Simulation summary

PBEsol+D3(BJ) predicts that Rb<sub>2</sub>HgGeSe<sub>4</sub> (I-42m) (-0.5% biaxial strain in the (100) plane) has a volume of 26.8 Å³ per atom.
DFT-PBEsol predicts that HfZrTa<sub>2</sub>Ge<sub>2</sub> (I4mm) (-1% uniaxial strain along [110]) (remark: without LO-TO splitting) has a top optical phonon of 250 cm⁻¹.
PET-OMat-S (machine-learned potential) predicts that χ-WCo<sub>3</sub> (-3% biaxial strain in the (0001) plane) has an energy relative to the unstrained cell of 38.73 meV/atom and a mean in-plane stress, positive in tension of -19.10 GPa.
hybrid DFT (HSE06) gives Ti3GaC (Cmcm) (-2.4% uniaxial strain along [001], other dimensions held) a density of states within about 0.2 eV of the Fermi level of 0.446 states/eV per atom, an energy relative to the unstrained cell of 9.487 meV/atom and a uniaxial stress, positive in tension of -9.387 GPa.
rVV10 gives Ga<sub>2</sub>Se<sub>2</sub>Te (R-3m) a density of states within about 0.2 eV of the Fermi level of 0.327 states/eV per atom, a shear modulus (Hill average) of 11.62 GPa, a Young's modulus (Hill average) of 31.67 GPa, an elastic constant C11 of 89.78 GPa, an elastic constant C12 of 40.15 GPa and an elastic constant C13 of 21.55 GPa.
HSEsol+SOC gives Ru<sub>7</sub>Al (P-6m2) a calculated band gap of 0.00 eV.
hybrid DFT (HSE06) gives CaAu<sub>3</sub>B (P-6m2) (remark: doubtful: it includes the strain energy of another functional's geometry) an energy of formation of 0.01 eV per atom.
DFT (LDA) gives anti-NiAs-type niobium nitride (at 10 GPa) a volume of 10.0 Å³ per atom. Measurements on NbN (P63/mmc) at ambient pressure find a volume of 10.55 Å³/atom (diffraction).
DFT (LDA) gives HP1-silicon disulfide (at 2 GPa) a lowest optical phonon at the zone centre (negative if imaginary) of 89.14 cm⁻¹.
r2SCAN+rVV10 gives SrPb3S4 (R-3m) (-1% uniaxial strain along [1-100]) an energy relative to the unstrained cell of 0.538 meV/atom and a uniaxial stress, positive in tension of -0.643 GPa.
DFT-PBEsol predicts that TiZr<sub>2</sub>Pt (Ama2) has an elastic Debye temperature of 286.8 K.
PBEsol+D3(BJ) predicts that KNa2Sb (Fm-3m) has an energy of formation of -0.55 eV per atom.
PET-MAD-S 1.6 (machine-learned potential) gives Mo<sub>4</sub>ZnGaC<sub>2</sub> (P-6m2) a bulk modulus of 167 GPa.
DFT (r2SCAN) predicts that LaSc<sub>2</sub>AlN<sub>4</sub> (Pmmm) (on the lattice of YSc2AlN4) (remark: without LO-TO splitting) has a top optical phonon of 694 cm⁻¹.
optPBE-vdW predicts that tetragonal SrCuO<sub>2</sub> has a volume of 13.7 Å³ per atom.
DFT (r2SCAN) gives ordered Mg<sub>0.5</sub>Zn<sub>0.5</sub>O (R3m) (+2.4% biaxial strain in the (10-10) plane) a lattice constant c of 16.10 Å, a density of 4.176 g/cm³, a mean distance to the nearest neighbour of 1.983 Å, a shortest distance from O to its first shell of neighbours of 1.970 Å, a longest distance from O to its first shell of neighbours of 2.002 Å and a strain normal to the (10-10) plane of -2.433 %.